* Li2Ni3SbO8 (R-3m): PBEsol computed E_g 0.00 eV
* defect chalcopyrite HgGa2Se4 (I-4): GW (G0W0@PBE) computed E_g 1.78 eV [experiment: band gap = 1.95 eV (single crystal, photoelectric measurements)]
* trigonal MgZnSe2 (#156): HSE06@PBE computed E_g 2.47 eV
* Ga2PAs (Cmm2), -3% uniaxial strain along [100], other dimensions held: HSE06@PBE computed E_g 1.78 eV [experiment: unstrained GaP0.5As0.5 (alloy, F-43m): band gap = 2.05 eV]
* orthorhombic Cd4Se3Te (#25), on the lattice of Hg4Se3Te: PBE0 computed E_g 1.72 eV
* rock-salt calcium selenide, +1.5% uniaxial strain along [110], other dimensions held: GW (G0W0@PBE) computed E_g 3.72 eV [experiment: unstrained CaSe (NaCl structure, Fm-3m): band gap = 3.85 eV (2 K, indirect, X-Gamma)]
* hexagonal LiIn7 (#187), on the lattice of LiMg7: r2SCAN computed E_g 0.00 eV
* orthorhombic SnSiO4 (#65), +1.5% biaxial strain in the (001) plane: GW (G0W0@PBE) computed E_g 3.85 eV
* cubic calcium titanium oxide: r2SCAN computed E_g 2.33 eV [experiment: CaTiO3 (Pnma): band gap = 3.5 eV (powder)]
* rhombohedral Ga6P5As (#146): HSE06@PBE computed E_g 1.87 eV
* orthorhombic Hf2GeO6 (#71): HSE06@PBE computed E_g 2.14 eV
* monoclinic Sn4SSeTe6 (#6): PBEsol (remark: doubtful: the cells may differ in a second way, such as a distortion that only some of them made, so their differences needn't come from the stated change) computed E_g 0.00 eV
* HfZrO4 (P21/m), +1% uniaxial strain along [100]: PBEsol computed E_g 4.25 eV
* orthorhombic Al3InP4 (#38): revPBE+D3(BJ) computed E_g 1.50 eV
* rock-salt MgS (Fm-3m), +0.75% biaxial strain in the (111) plane: PBEsol computed E_g 2.64 eV
* cubic Rb2KCrF6 (#225): HSE06 computed E_g 5.87 eV
* monoclinic PtPd2NiGe4 (#6), -0.75% biaxial strain in the (001) plane: RPBE computed E_g 0.00 eV
* cubic indium germanate (#227), at 3 GPa: PBE0@PBE computed E_g 3.89 eV [experiment: In2Ge2O7 (C2/m) at ambient pressure: band gap = 4.43 eV]
* orthorhombic In8P3As5 (#38), Amm2 order with 54% unlike pairs: LAK computed E_g 0.88 eV
* orthorhombic OsSnSe (#31), on the lattice of OsSnS: HSE06@PBE computed E_g 1.07 eV
* In3GaP4 (R3m): HSE06+D3(BJ)-ATM computed E_g 1.37 eV [experiment: In0.75Ga0.25P (P63mc): band gap = 1.6 eV (nanostructure, 10 K, photoluminescence assigned to band-to-band emission)]
* orthorhombic HfTiB2 (#26): revPBE computed E_g 0.00 eV
* TlGaSeTe (C2): HSE06@PBE computed E_g 0.61 eV
* MoSSe (P-6m2): HSE06 computed E_g 1.05 eV [experiment: MoSSe (P3m1): optical gap = 1.78 eV (film, 1 layer, 0 K, photoluminescence of the neutral exciton)]
* tetragonal BaH2GeO4 (#122), on the lattice of SrH2GeO4: LDA computed E_g 4.67 eV
* M'-YTaO4 (P2/c), -2.25% biaxial strain in the (001) plane, other dimensions held: HSE06@PBE computed E_g 5.98 eV [experiment: YTaO4 (P2/c): optical gap = 5.1 eV (at an unstated temperature, from absorption and luminescence, on a powder)]
* CsCl-type SiRu (Pm-3m), -0.8% biaxial strain in the (001) plane: r2SCAN computed E_g 0.00 eV [experiment: unstrained SiRu (P213): band gap = 0.31 eV (activated resistivity)]
* rhombohedral ZrSi5N8 (#166): HSE06 computed E_g 2.91 eV
* tetragonal Ba8As4OH2 (#139): HSE06+D3(BJ) computed E_g 1.20 eV
* InSb (Pmmn): PBE+D3(BJ) computed E_g 0.00 eV [experiment: InSb (sphalerite, F-43m): band gap = 0.18 eV (at Γ)]
* monoclinic Cu2H2OS (#6): PBE (remark: doubtful: the gap is so narrow that the bands may be crossed or inverted) computed E_g 0.02 eV
* trigonal Ge7Si (#156), -0.5% biaxial strain in the (0001) plane: PBE computed E_g 0.00 eV